| Formula | Symmetry | System | Method | Atomic volume [Å3/atom] | experiment |
|---|---|---|---|---|---|
| tetragonal Ag4Na4SeSTe2 | I4mm, No. 107 | (001)-plane biaxial strain: +2.4% | PBEsol | 23.1 | - |
| monoclinic Ni2CoIrSi4 | Pm, No. 6 | (001)-plane biaxial strain: +1.2% | PBEsol | 12.5 | - |
| tetragonal Sn3HfS8 | P-4m2, No. 115 | - | r²SCAN+D3(BJ) | 22.4 | - |
| rhombohedral TlGeI3 | R3m, No. 160 | - | PBEsol | 39.6 | - |
| rhombohedral Bi2GaIn | R3m, No. 160 | - | PBEsol | 34.8 | - |
| rhombohedral ZnK4P2 | R-3m, No. 166 | - | SevenNet-l3i5 (machine-learned potential) | 34.9 | volume = 34.53 Å³/atom (diffraction) |
| orthorhombic GaCuSiO4 | I212121, No. 24 | external pressure of 3 GPa | MACE-MPA-0 (machine-learned potential) | 11.4 | - |
| Hg2SSe | R3m | - | MACE-MPA-0 (machine-learned potential) | 29.1 | - |
| monoclinic Sn2SSe3 | P2/m, No. 10 | (001)-plane biaxial strain: +2.4% | PBE+D3(BJ) | 25.3 | - |
| rhombohedral AlGaN2 | R3m, No. 160 | - | PET-MAD-S 1.6 (machine-learned potential) | 10.9 | - |
| hexagonal Ge | P63/mmc, No. 194 | - | PET-OMat-S (machine-learned potential) | 19.4 | Ge (Fd-3m): volume = 22.63 Å³/atom (diffraction) |
| cubic Sc4Se3S | Pm-3m, No. 221 | - | PET-OMat-S (machine-learned potential) | 19.9 | - |
| rhombohedral AlGa3Zn2O8 | R-3m, No. 166 | - | SevenNet-0 (machine-learned potential) | 10.5 | - |
| monoclinic K2ClBr | C2/m, No. 12 | - | PBEsol | 32.8 | - |
| trigonal Bi2SbSe3 | P3m1, No. 156 | - | LDA | 27.6 | - |
| orthorhombic PbHfSi2O8 | Pmmm, No. 47 | - | PBE | 11.0 | - |
| trigonal HfSSe | P3m1, No. 156 | - | r²SCAN+rVV10 | 23.7 | - |
| orthorhombic AgIrW2 | Pmm2, No. 25 | - | MACE-MPA-0 (machine-learned potential) | 15.6 | - |
| wurtzite GaN | - | (11-20)-plane biaxial strain: -3% | PBE | 11.3 | unstrained GaN (P63mc): volume = 11.52 Å³/atom (diffraction) |
| orthorhombic ZnMg5O6 | Cmmm, No. 65 | - | PBEsol+D3(BJ) | 9.3 | - |
| orthorhombic Al6Ni3Rh2Pt | Pmm2, No. 25 | - | AM05 | 12.7 | - |
| CuAu-ordered AlGaAs2 | - | uniaxial strain ε = +2% along [001] | r2SCAN | 23.1 | - |
| orthorhombic Ti10Ge5Si | Amm2, No. 38 | (100)-plane biaxial strain: +2% | PET-OMAD-S (machine-learned potential) | 16.1 | - |
| Zn2SSe | P3m1 | +1.5% uniaxial strain along [11-20] | Stillinger-Weber (force field) | 21.5 | - |
| tetragonal PbMgO2 | P4/nmm, No. 129 | uniaxial strain ε = +1.6% along [001] | LAK | 19.2 | - |
| orthorhombic SnCdLa2 | Amm2, No. 38 | - | PBE | 32.3 | - |
| cubic IrSi | F-43m, No. 216 | external pressure of 12 GPa | PBE+SOC | 17.8 | IrSi (Pnma) at ambient pressure: volume = 13.99 Å³/atom (diffraction) |
| tetragonal Al2GaSb3 | I-4m2, No. 119 | - | PBEsol | 29.1 | - |
| cubic PbHg2 | Fd-3m, No. 227 | - | PBE | 27.5 | - |
| Y2TaNbO8 | C2 | -1.5% uniaxial strain along [010] | PBE | 12.4 | - |
| monoclinic Bi3SbSe3Te3 | Cm, No. 8 | (001)-plane biaxial strain: +1% | GFN1-xTB (tight binding) | 28.1 | - |
| rhombohedral Ge9Si | R3m, No. 160 | - | PBE | 23.6 | - |